According to PBE, In substituting for Ge in GeSi4 in Imma (1 in 6) has a substitution energy of 1.3 eV.
At the PBE level, the (111) facet of vacancy-ordered double perovskite cesium hexachlorostannate(IV) in Fm-3m (18.6 Å film) shows a surface energy of 0.1 J/m².
At the HSE06 level, monoclinic Cr5Te8 in C2/m shows a computed band gap of 0.0 eV.
At the PET-MAD-S 1.6+D3(BJ) (machine-learned potential) level, ordered GaTeCl0.5I0.5 in P2/m shows a formation energy of -0.8 eV per atom.
At the HSE06@PBE level, a two-dimensional (2D) nanosheet of Hf3SSe5 in R3 (1 layer) shows a computed band gap of 1.5 eV.
At the r2SCAN level, the (110) facet of MgTaN2 (magnesium tantalum nitride) in P4/mmm (8.7 Å film) shows a density of states within about 0.2 eV of the Fermi level of 0.160 states/eV per atom.
At the LDA level, the (100) facet of ordered Sn0.5Si0.5O2 in P-42_1m (6.7 Å film) shows a mean distance to the nearest neighbour of 1.781 Å, a distance between the film's outermost nuclei of 6.456 Å and a shortest distance between two atoms of 1.678 Å.
At the rev-vdW-DF2 level, a two-dimensional (2D) nanosheet of Sb3GaSeS3Te2 in Cm (1 layer) shows a hole mass (harmonic mean over directions) of 0.626 m_e.
According to r2SCAN, a neutral Ru-on-W antisite defect in W-Ru compound WRu in P-6m2 (36-atom cell, Ru-rich) has a formation energy of -0.5 eV.
According to r2SCAN, Co3Mn3S2O4 in C2/m (remark: doubtful: it includes the strain energy of another functional's geometry) has a formation energy of -0.8 eV per atom.
At the PBE level, a thin (111)-oriented layer of elemental tin (about 8 Å thick, with Ge for the outermost Sn) (remark: doubtful) shows a work function of 4.1 eV.
At the PBEsol level, Mg2CuAuF6 (magnesium copper gold fluoride) in Fm-3m shows a volume of 12 Å³ per atom.
According to PBE, the (001) facet of Zr-Ag compound Zr2Ag in I4/mmm (12.1 Å film) has a surface energy of 2.3 J/m².
Experiment gives CdS (wurtzite, P63mc) a work function of 4.4 eV (n-type). At the PBE level, the (110) surface of rock-salt CdS in Fm-3m (17.2 Å film) shows a work function of 5.0 eV.
At the PET-OMat-S (machine-learned potential) level, ordered GaSb0.75P0.25 in P-43m shows a bulk modulus of 50 GPa.
At the MACE-MPA-0 (machine-learned potential) level, the (010) facet of ordered Ta0.5Nb0.5As0.5P0.5 in Imm2 (6.9 Å film) shows a surface energy of 2.2 J/m².
At the LDA level, a two-dimensional (2D) nanosheet of lead diiodide in Cmce (1 layer) shows an electron affinity of 4.2 eV.
At the vdW-DF level, a two-dimensional (2D) nanosheet of brucite-type H2FeO2 (1 layer) shows a magnetic moment of 0.8 μB per atom.
At the r2SCAN level, Sn2GeSSe5 in Cm shows an electron effective mass of 0.36 electron masses.
At the r2SCAN+rVV10+SOC level, a two-dimensional (2D) nanosheet of PtSnS2Se2 in C2/m (2 layers) (remark: doubtful) shows an electron effective mass of 0.53 electron masses.
According to PBEsol, the (010) facet of Ge2SiN4 in P2_1/m (4.6 Å film) has an ionization energy of 6.1 eV.
According to PBEsol, ordered Sc2Mg0.5Zn0.5S4 in F-43m has a density of 3.024 g/cm³, a mean distance to the nearest neighbour of 2.430 Å, a lattice constant a of 10.49 Å, a mean distance from Zn to its 4 nearest neighbours of 2.353 Å and a mean distance from Mg to its 4 nearest neighbours of 2.416 Å.
In experiments on SrPtGe3 (I4mm), a = 4.486, c = 10.136 Å (X-ray powder diffraction). According to PBEsol, SrPtGe3 (strontium platinum germanide) in I4mm has a lattice constant a of 4.482 Å, a lattice constant c of 10.10 Å, a density of 8.200 g/cm³, a mean distance to the nearest neighbour of 2.649 Å and a shortest distance between two atoms of 2.460 Å.
At the PBEsol level, a neutral Si-on-C antisite defect (site 5 of 6) in SnSi5C6 in P3m1 (36-atom cell, from the pure elements) (remark: doubtful: it includes the strain energy of another functional's geometry) shows a formation energy of 2.0 eV.
At the rev-vdW-DF2 level, a two-dimensional (2D) nanosheet of GaIn5Se4S2 in Cm (1 layer) shows a computed smallest direct gap of 1.582 eV.
At the PBE level, the Zr-V-Re compound Zr2VRe3 in P6_3/mmc shows a density of states within about 0.4 eV of the Fermi level of 0.833 states/eV per atom.
According to LAK, a Ce-for-Si substitution (site 1 of 2) in GeSi2N4 in P2_1/m (1 in 8) has a computed widest gap near the Fermi level of 1.911 eV and a computed gap between filled and empty levels of 1.911 eV.
According to PBEsol, the (11-20) facet of C40 tantalum disilicide (8.7 Å film) has a mean distance to the nearest neighbour of 2.536 Å, a distance between the film's outermost nuclei of 7.176 Å and a shortest distance between two atoms of 2.486 Å.
At the r2SCAN level, the (101) facet of Au-Tl compound AuTl2 in I4/mcm (6.7 Å film) (remark: doubtful: it includes the strain energy of another functional's geometry) shows a surface energy of 0.4 J/m².
According to LDA, the (100) facet of Ga2AlAs3 (gallium aluminum arsenide) in I-4m2 (4.1 Å film) has a surface energy of 0.7 J/m².
At the PBEsol level, La4N3H2F in P2/m shows a mean distance from F to its 4 nearest neighbours of 2.823 Å and a mean distance from H to its 4 nearest neighbours of 2.522 Å.
According to HSE06, the (001) facet of alpha-cristobalite-like carbon dioxide in P4_12_12 (7.0 Å film) has a computed band gap of 7.5 eV.